Calculated properties

- In₃AlGa₂P₆ [#8]: DFT-r2SCAN mass per unit volume 4.205 g/cm^3, mean nearest-neighbour (NN) spacing 2.426 Å, lattice parameter a 17.55 Å, unit cell dimension b 4.009 Å, c lattice constant 8.035 Å, ∠(a, c) of the conventional cell 103.2 °
- Cr₃Pd₂, thin film exposing the (110) face, around 8 Å in thickness: optPBE-vdW electron work function 5.0 eV
- MgNi₂O₄ [#141], Ca-on-Mg substitution (Ca_Mg), 1-in-4 replacement: DFT-PBEsol substitution energy E_sub -0.3 eV
- RbNaSe [#129], neutral O interstitial (Oᵢ), pure-element reservoirs, 24-atom supercell: DFT-HSE06 (remark: doubtful: it includes the strain energy of another functional's geometry) E_f -0.8 eV
- Li2CdSiS4 [I-4], (100) surface, 14.0 Å film: PET-OMAD-S+D3(BJ) (machine-learned potential) γ_surf 0.8 J m-2
- W₄Pt₅Cu [#123], (101) slab, 10.8 Å slab: DFT-PBEsol DOS within ~0.2 eV of EF 0.744 states/eV per atom
- Sr2YTaO6 [P21/c]: DFT-HSE06 calculated Eg 5.5 eV [experiment: optical gap = 4.7 eV (at room temperature, from the onset of optical absorption)]
- TaPd₁₁Sn₄ [#40], dopants on mutually distant sites: DFT-r2SCAN (remark: doubtful) energy change ΔE on forming the pair from isolated defects -0.331 eV
- La5Ga2Sn [I4/mcm], neutral Ga-on-Sn antisite, 32-atom cell, from the pure elements: DFT-PBEsol E_f 0.8 eV
- ZrMn2P2 [I4/mmm], (100) surface, 3.8 Å film: PBEsol+SOC γ_surf 2.5 J m-2
- Ga3Al3PAs5 [Pmm2], Si substituting for Ga (next to 3 As and 1 P), 1 in 6: SCAN (remark: doubtful: it includes the strain energy of another functional's geometry) substitution energy E_sub 1.6 eV
- IrRuPt₈Ni₂Si₈ [#6]: PET-OMat-S (machine-learned potential) compression modulus 196 GPa
- MgAu₂O₄ [#15], neutral Mg-on-Au antisite (Mg_Au), supercell size: 28 atoms: DFT-HSE06 (remark: doubtful: a hybrid seldom loses a moment, so this one has probably kept a false state from its start) calculated largest gap near EF 2.749 eV, calculated HOMO-LUMO energy gap ΔEHL 0.000 eV, net spin magnetization integrated over the cell 0.000 μ_B, largest on-site spin moment 0.089 μ_B
- ordered WS₀.₅Se₁.₅ [#156]: r2SCAN+rVV10 lattice parameter a 3.266 Å, c lattice constant 25.96 Å
- Hf₂Ag₇Au [#38]: SOGGA volume 17 A^3/atom
- Ta₃Mo₂ [#139], vanadium-on-Mo substitution, 1-in-10 replacement: r2SCAN+rVV10 substitution energy E_sub 0.5 eV
- MgPb2Sn2Se5 [Imm2], (010) surface, 12.0 Å film: DFT-r2SCAN E_vac − E_CBM 3.4 eV
- Au₈In [#12]: GAM (remark: doubtful) DOS within ~0.2 eV of EF 0.272 states/eV per atom
- NpOSe [#129], neutral vacancy on the Se sublattice (V_Se), supercell size: 24 atoms: DFT-r2SCAN net spin magnetization integrated over the cell 26 μ_B, largest on-site spin moment 3.006 μ_B
- Ca₃Cu₄Si₂ [#12], (010) slab, 4.0 Å slab: DFT-HSE06 electron work function 3.0 eV
- Ca₂IrSn₈ [#123], Y-on-Ca substitution (Y_Ca), 1-in-8 replacement: DFT-r2SCAN substitution energy E_sub -0.1 eV
- Ta4AlC3 [P63/mmc], Ag substituting for Al, 16.7% Ag: vdW-DF3-opt2 DOS within ~0.4 eV of EF 0.256 states/eV per atom
- Pt₃Ge₂Si₂ [#12], (001) slab, 5.0 Å slab: DFT-HSE06 electron work function 4.8 eV
- ordered Mg₀.₂₅Cd₀.₅Zn₀.₂₅O [#12], Hg-on-Cd substitution (Hg_Cd), 1-in-8 replacement: DFT-r2SCAN substitution energy E_sub 2.2 eV